| crystal | space group | system | functional | remark | mean atomic volume [Å³ per atom] | experimental value |
|---|---|---|---|---|---|---|
| InGaZnO4 | R3m | +2.4% biaxial strain in the (0001) plane | SevenNet-l3i5 (machine-learned potential) | - | 12.5 | - |
| RhSi (rhodium silicide) | P21/c | biaxial ε_∥ = -1.5%, (001) plane | PBE | - | 13.3 | unstrained RhSi (P21/c): volume = 13.04 Å³/atom (diffraction) |
| GaAl2As3 | Imm2 | +3% biaxial strain in the (001) plane | GFN1-xTB (tight binding) | - | 22.9 | - |
| gallium aluminum nitride (GaAlN2) | Pmn21 | - | MACE-MPA-0 (machine-learned potential) | - | 11.2 | - |
| lanthanum bismuth iron oxide (LaBiFe2O6) | R32 | at a pressure of 7.5 GPa | SevenNet-l3i5 (machine-learned potential) | - | 11.7 | - |
| TeMoO6 | P4mm | - | PBE | doubtful | 14.0 | - |
| lead zinc hydride (PbZnH4) | P4/mmm | - | AM05 | doubtful: it relaxed to a cell whose proportions differ from the given one's by over 8% | 10.5 | - |
| Hg2 Pb1 Se1 Te2 | Imm2 | - | PET-OMAD-S (machine-learned potential) | - | 36.0 | - |
| C1 N4 Ti4 V1 | R3m | biaxial ε_∥ = +1.5%, (0001) plane | GFN1-xTB (tight binding) | - | 9.0 | - |
| Fe-Co-Ni compound Fe5CoNi4 | P2/m | biaxial ε_∥ = +1%, (001) plane | PBEsol | - | 10.9 | - |
| lithium copper zirconium antimonide (LiCuZr4Sb6) | I-42m | under uniaxial strain of -3% in the [110] direction | PBEsol | - | 21.6 | - |
| aluminum tantalum nitride (Al3Ta3N8) | Pm | biaxial ε_∥ = +1.5%, (001) plane | MACE-MPA-0 (machine-learned potential) | - | 13.5 | - |
| Mg2 Na4 S3 Se1 | Pmm2 | - | r2SCAN | - | 25.3 | - |
| Al-Cu compound AlCu | R-3m | - | PBEsol | - | 13.3 | AlCu (C2/m): volume = 14.03 Å³/atom (diffraction) |
| B4 C4 Ca1 Ti1 | P4/m | biaxial ε_∥ = -1%, (001) plane | PET-OMat-S (machine-learned potential) | - | 9.2 | - |
| NiFeSe2 | P-4m2 | - | r2SCAN+rVV10 | not the ground state; doubtful | 19.4 | - |
| sulvanite-type copper tantalum telluride | - | - | rSCAN | - | 26.5 | - |
| Dy-Fe-Ni-Au compound DyFe4Ni5Au2 | P4/mbm | - | PBE | - | 13.7 | - |
| Cd1 Pb1 S1 Se1 | R3m | under uniaxial strain of -1% in the [0001] direction | PBEsol | - | 23.8 | - |
| GdN (gadolinium nitride) | Fm-3m | biaxial ε_∥ = -1.5%, (001) plane | PET-OMat-S (machine-learned potential) | - | 15.2 | unstrained GdN (Fm-3m): volume = 15.62 Å³/atom (diffraction) |
| Mn-Co-Sn compound MnCoSn2 | P6/mmm | - | PBEsol | - | 17.1 | - |
| cubic lead zirconate | Pm-3m | - | LDA | - | 13.9 | PbZrO3 (Pbam): volume = 14.27 Å³/atom (100 K, diffraction) |
| C4 Ge1 Nb2 Si3 | R3m | - | LDA | - | 12.7 | - |
| lead zirconium tin oxide (Pb2ZrSnO6) | P4mm | - | MACE-MPA-0 (machine-learned potential) | - | 14.8 | - |
| Ba3MnPtO6 | R-3c | - | PBE+U | - | 16.0 | - |
| TlAsF6 | R-3 | - | SevenNet-l3i5 (machine-learned potential) | - | 19.0 | - |
| Ce-Rh-Hg-In compound CeRhHg2In3 | P-4m2 | - | MACE-MPA-0 (machine-learned potential) | - | 24.1 | - |
| cubic cesium germanium chloride | - | - | AM05 | - | 29.1 | - |
| rutile hafnium oxide | P42/mnm | under uniaxial strain of -1% in the [100] direction | WC | - | 12.5 | unstrained HfO2 (P21/c): volume = 11.53 Å³/atom (diffraction) |
| ruthenium cobalt nickel silicide (RuCo2NiSi8) | Cm | at a pressure of 12 GPa | r2SCAN | - | 12.5 | - |
| Zn2GeSiN4 | Pc | -3% biaxial strain in the (010) plane | PET-MAD-S 1.6 (machine-learned potential) | - | 10.4 | - |
| GeSe (germanium selenide) | F-43m | - | LDA | - | 29.2 | GeSe (Pnma): volume = 22.91 Å³/atom (diffraction) |